According to PET-OMAD-S (machine-learned potential), W2NbCN2 (space group P3m1, No. 156) has a shear modulus (VRH average) of 176.8 GPa, an isotropic Young's modulus in the Voigt–Reuss–Hill (VRH) scheme of 451.5 GPa, a C11 of 561.8 GPa, a C12 of 205.5 GPa, a C13 of 211.3 GPa and a C33 of 664.5 GPa.
According to PET-MAD-S 1.6 (machine-learned potential), Al3NPSb (space group P3m1, No. 156) has a shear modulus (VRH average) of 26.52 GPa, an isotropic Young's modulus in the Voigt–Reuss–Hill (VRH) scheme of 71.61 GPa, a C11 of 98.73 GPa, a C12 of 65.80 GPa, a C13 of 54.81 GPa and a C33 of 188.7 GPa.
At the SevenNet-0 (machine-learned potential) level, Hf3NbO8 (space group Amm2, No. 38) shows a shear modulus (VRH average) of 44.90 GPa, an isotropic Young's modulus in the Voigt–Reuss–Hill (VRH) scheme of 123.5 GPa, a Hill-averaged Poisson ratio of 0.375, a speed of sound (longitudinal, polycrystalline) of 4.901 km s⁻¹, an isotropic aggregate V_S of 2.194 km s⁻¹ and a θ_D from the mean sound velocity of 329.1 K.
According to PET-MAD-S 1.6 (machine-learned potential), fluorite-type lanthanum dihydride has a shear modulus (VRH average) of 36.15 GPa, an isotropic Young's modulus in the Voigt–Reuss–Hill (VRH) scheme of 87.30 GPa, a C11 of 84.48 GPa, a C12 of 32.35 GPa, a C44 of 45.02 GPa and a Hill-averaged Poisson ratio of 0.207.
At the LDA+U level, KLaTi2O6 (space group Fm-3m, No. 225) (on the lattice of KLaHf2O6) shows a shear modulus (VRH average) of 74.20 GPa, an isotropic Young's modulus in the Voigt–Reuss–Hill (VRH) scheme of 177.3 GPa, a C11 of 176.5 GPa, a C12 of 57.12 GPa and a C44 of 85.82 GPa.
At the MACE-MPA-0 (machine-learned potential) level, Pb2HfNbO6 (space group I4mm, No. 107) shows a shear modulus (VRH average) of 33.99 GPa, an isotropic Young's modulus in the Voigt–Reuss–Hill (VRH) scheme of 92.53 GPa, a C11 of 179.6 GPa, a C12 of 106.1 GPa, a C13 of 77.89 GPa and a C33 of 137.4 GPa.
According to PET-OMat-S (machine-learned potential), RbLiTa2O6 (space group Fm-3m, No. 225) (at 2.5 GPa) has a shear modulus (VRH average) of 119.3 GPa, an isotropic Young's modulus in the Voigt–Reuss–Hill (VRH) scheme of 298.6 GPa, a C11 of 437.9 GPa, a C12 of 80.89 GPa, a C44 of 90.67 GPa and a Hill-averaged Poisson ratio of 0.251.
At the PET-OMat-S+D3(BJ) (machine-learned potential) level, In4P2AsSb (space group Pm, No. 6) shows a shear modulus (VRH average) of 24.94 GPa, an isotropic Young's modulus in the Voigt–Reuss–Hill (VRH) scheme of 64.71 GPa, a Hill-averaged Poisson ratio of 0.297, a theoretical Vickers hardness (H_v, empirical model) of 3.766 GPa, a speed of sound (longitudinal, polycrystalline) of 4.073 km s⁻¹ and an isotropic aggregate V_S of 2.188 km s⁻¹.
At the SevenNet-l3i5 (machine-learned potential) level, Cd4Ga2O7 (space group P63/mmc) shows a shear modulus (VRH average) of 12.40 GPa, an isotropic Young's modulus in the Voigt–Reuss–Hill (VRH) scheme of 35.98 GPa, a C11 of 123.0 GPa, a C12 of 115.7 GPa, a C13 of 103.6 GPa and a C33 of 236.1 GPa.
At the DFT-PBE level, dipotassium hexaiodorhenate (space group Fm-3m, No. 225) (remark: not the ground state) shows a shear modulus (VRH average) of 3.82 GPa, an isotropic Young's modulus in the Voigt–Reuss–Hill (VRH) scheme of 10.06 GPa, a C11 of 12.87 GPa, a C12 of 7.45 GPa, a C44 of 4.80 GPa and a Hill-averaged Poisson ratio of 0.319.
At the PET-OMAD-S (machine-learned potential) level, Pt3Cd7 (space group Im-3m) shows a shear modulus (VRH average) of 16.69 GPa, an isotropic Young's modulus in the Voigt–Reuss–Hill (VRH) scheme of 47.14 GPa, a C11 of 120.1 GPa, a C12 of 73.72 GPa, a C44 of 13.37 GPa and a Hill-averaged Poisson ratio of 0.412.
According to SevenNet-l3i5 (machine-learned potential), WMoGe2Si2 (space group Cm, No. 8) has a shear modulus (VRH average) of 83.90 GPa, an isotropic Young's modulus in the Voigt–Reuss–Hill (VRH) scheme of 221.2 GPa, a Hill-averaged Poisson ratio of 0.318, a speed of sound (longitudinal, polycrystalline) of 5.871 km s⁻¹, an isotropic aggregate V_S of 3.031 km s⁻¹ and a θ_D from the mean sound velocity of 413.5 K.
According to DFT-PBE, InGaN2 (space group P-4m2, No. 115) has a shear modulus (VRH average) of 69.56 GPa, an isotropic Young's modulus in the Voigt–Reuss–Hill (VRH) scheme of 179.2 GPa, a C11 of 253.1 GPa, a C12 of 53.15 GPa, a C13 of 113.8 GPa and a C33 of 200.6 GPa.
According to MACE-MPA-0 (machine-learned potential), PbGe3Se3Te (space group P4/mmm, No. 123) has a shear modulus (VRH average) of 27.16 GPa, an isotropic Young's modulus in the Voigt–Reuss–Hill (VRH) scheme of 69.15 GPa, a C11 of 132.8 GPa, a C12 of 9.96 GPa, a C13 of 11.22 GPa and a C33 of 126.4 GPa.
According to MACE-MPA-0 (machine-learned potential), α-quartz silicon(IV) oxide (space group P3_221, No. 154) has a shear modulus (VRH average) of 42.36 GPa, an isotropic Young's modulus in the Voigt–Reuss–Hill (VRH) scheme of 90.54 GPa, a C11 of 86.00 GPa, a C12 of 1.30 GPa, a C13 of 12.14 GPa and a C33 of 93.13 GPa. In the lab, SiO2 (P3221) shows a shear modulus of 44.3 GPa (295 K, Voigt-Reuss-Hill average of measured elastic constants), a Young's modulus of 76 GPa (quartz, single crystal, whisker, along whisker axis), a C11 of 86.74 GPa (alpha quartz, single crystal), a C12 of 6.98 GPa (α-quartz, 298 K, constant electric field), a C13 of 11.9 GPa (experiment quoted from Kushibiki et al.) and a C33 of 106.1 GPa (α (trigonal), single crystal, 298 K).
According to MACE-MPA-0 (machine-learned potential), B1 hafnium(IV) carbide has a shear modulus (VRH average) of 205.0 GPa, an isotropic Young's modulus in the Voigt–Reuss–Hill (VRH) scheme of 496.9 GPa, a C11 of 570.0 GPa, a C12 of 146.4 GPa, a C44 of 200.6 GPa and a Hill-averaged Poisson ratio of 0.212. When it is measured, the shear modulus is 193 GPa (B1 NaCl), the Young's modulus is 400 GPa (293 K), the C11 is 500 GPa, the C12 is 114 GPa (B1 NaCl, 298 K), the C44 is 180 GPa (B1 NaCl, 298 K) and the Poisson's ratio is 0.166 (polycrystal, 95% dense, 298 K).
At the EAM (force field) level, CoPt (space group Pm-3m) (remark: doubtful: the cell is unstable against strain in DFT) shows a shear modulus (VRH average) of 40.97 GPa, an isotropic Young's modulus in the Voigt–Reuss–Hill (VRH) scheme of 116.1 GPa, a C11 of 245.7 GPa, a C12 of 226.7 GPa and a C44 of 95.88 GPa. Experiment gives CoPt (phase not stated) a Young's modulus of 196.13 GPa (tempered after quenching, partly ordered).
According to DFT (LDA), rock-salt indium mononitride (space group Fm-3m, No. 225) has a shear modulus (VRH average) of 108.3 GPa, an isotropic Young's modulus in the Voigt–Reuss–Hill (VRH) scheme of 271.8 GPa, a C11 of 302.2 GPa, a C12 of 125.8 GPa and a C44 of 124.3 GPa.
At the MACE-MPA-0 (machine-learned potential) level, NbIr3 (space group Pm-3m) shows a shear modulus (VRH average) of 202.3 GPa, an isotropic Young's modulus in the Voigt–Reuss–Hill (VRH) scheme of 514.5 GPa, a C11 of 607.5 GPa, a C12 of 259.0 GPa, a C44 of 223.5 GPa and a Hill-averaged Poisson ratio of 0.271.
At the PET-OMAD-S (machine-learned potential) level, Ga3B2P5 (space group R3m, No. 160) shows a shear modulus (VRH average) of 59.92 GPa, an isotropic Young's modulus in the Voigt–Reuss–Hill (VRH) scheme of 150.2 GPa, a Hill-averaged Poisson ratio of 0.254, a theoretical Vickers hardness (H_v, empirical model) of 9.048 GPa, a speed of sound (longitudinal, polycrystalline) of 6.831 km s⁻¹ and an isotropic aggregate V_S of 3.925 km s⁻¹.
According to PET-MAD-S 1.6 (machine-learned potential), Cu2CdSiSe4 (space group I-4, No. 82) has a shear modulus (VRH average) of 23.62 GPa, an isotropic Young's modulus in the Voigt–Reuss–Hill (VRH) scheme of 62.95 GPa, a C11 of 81.96 GPa, a C12 of 51.26 GPa, a C13 of 53.54 GPa and a C33 of 82.86 GPa.
At the PET-OMAD-S+D3(BJ) (machine-learned potential) level, zinc silicon nitride (space group R-3m, No. 166) shows a shear modulus (VRH average) of 116.8 GPa, an isotropic Young's modulus in the Voigt–Reuss–Hill (VRH) scheme of 305.5 GPa, a C11 of 545.3 GPa, a C12 of 146.1 GPa, a C13 of 113.1 GPa and a C33 of 551.7 GPa.
According to optB88-vdW, 1T-hafnium(IV) sulfide has a shear modulus (VRH average) of 26.76 GPa, an isotropic Young's modulus in the Voigt–Reuss–Hill (VRH) scheme of 65.69 GPa, a C11 of 145.7 GPa, a C12 of 28.30 GPa and a C13 of 10.26 GPa.
According to DFT (r2SCAN), rutile manganous fluoride has a shear modulus (VRH average) of 29.16 GPa, an isotropic Young's modulus in the Voigt–Reuss–Hill (VRH) scheme of 79.54 GPa, a largest single-site spin moment (m_max) of 4.604 μ_B, a Hill-averaged Poisson ratio of 0.364 and a speed of sound (longitudinal, polycrystalline) of 5.872 km s⁻¹. As measured, it has a shear modulus of 30.8 GPa (rutile, 298 K, Hill average from single-crystal elastic constants, ultrasonic pulse), an ordered moment of 5.12 μB (for Mn, neutron powder diffraction), a Poisson's ratio of 0.346 (rutile, 298 K, Hill average from single-crystal elastic constants, ultrasonic pulse) and a longitudinal speed of sound of 5.738 km/s (rutile, 298 K, isotropic Hill average from single-crystal elastic constants, resonance).
At the MACE-MPA-0 (machine-learned potential) level, Co2RuSi6 (space group Immm, No. 71) (remark: doubtful: it relaxed to a cell whose proportions differ from the given one's by over 8%) shows a shear modulus (VRH average) of 42.80 GPa and an isotropic Young's modulus in the Voigt–Reuss–Hill (VRH) scheme of 117.6 GPa.
According to PET-OMAD-S+D3(BJ) (machine-learned potential), Ga3SbPAs (space group P3m1, No. 156) has a shear modulus (VRH average) of 34.82 GPa, an isotropic Young's modulus in the Voigt–Reuss–Hill (VRH) scheme of 88.86 GPa, a C11 of 116.6 GPa, a C12 of 41.34 GPa, a C13 of 36.33 GPa and a C33 of 134.0 GPa.
According to PET-OMat-S (machine-learned potential), TiNbO4 (space group Pmn2_1, No. 31) has a shear modulus (VRH average) of 94.74 GPa, an isotropic Young's modulus in the Voigt–Reuss–Hill (VRH) scheme of 246.5 GPa, a Hill-averaged Poisson ratio of 0.301, a speed of sound (longitudinal, polycrystalline) of 8.213 km s⁻¹, an isotropic aggregate V_S of 4.385 km s⁻¹ and a θ_D from the mean sound velocity of 646.0 K.
At the PET-OMat-S (machine-learned potential) level, TiTaN (space group Cmmm, No. 65) shows a shear modulus (VRH average) of 118.8 GPa and an isotropic Young's modulus in the Voigt–Reuss–Hill (VRH) scheme of 305.5 GPa.
According to PBE+D3(BJ), In2SeS (space group P-3m1) has a shear modulus (VRH average) of 15.13 GPa, an isotropic Young's modulus in the Voigt–Reuss–Hill (VRH) scheme of 38.56 GPa, a C11 of 67.25 GPa, a C12 of 22.41 GPa and a C13 of 13.23 GPa.
At the PET-OMat-S (machine-learned potential) level, Ti2PtNiSi4 (space group Pm, No. 6) shows a shear modulus (VRH average) of 65.27 GPa, an isotropic Young's modulus in the Voigt–Reuss–Hill (VRH) scheme of 168.8 GPa, a Hill-averaged Poisson ratio of 0.293, a speed of sound (longitudinal, polycrystalline) of 5.885 km s⁻¹, an isotropic aggregate V_S of 3.183 km s⁻¹ and a θ_D from the mean sound velocity of 430.0 K.
At the MACE-MPA-0 (machine-learned potential) level, yttrium orthotantalate (space group Pbcn, No. 60) shows a shear modulus (VRH average) of 78.70 GPa, an isotropic Young's modulus in the Voigt–Reuss–Hill (VRH) scheme of 204.4 GPa, a Hill-averaged Poisson ratio of 0.298, a speed of sound (longitudinal, polycrystalline) of 6.229 km s⁻¹, an isotropic aggregate V_S of 3.339 km s⁻¹ and a θ_D from the mean sound velocity of 471.1 K. Measurements on YTaO4 (P2/c) find a Young's modulus of 182 GPa (film, nanoindentation).
According to PET-OMat-S (machine-learned potential), In2AsSb (space group P3m1, No. 156) has a shear modulus (VRH average) of 20.18 GPa, an isotropic Young's modulus in the Voigt–Reuss–Hill (VRH) scheme of 52.27 GPa, a C11 of 70.41 GPa, a C12 of 32.14 GPa, a C13 of 22.23 GPa and a C33 of 88.77 GPa.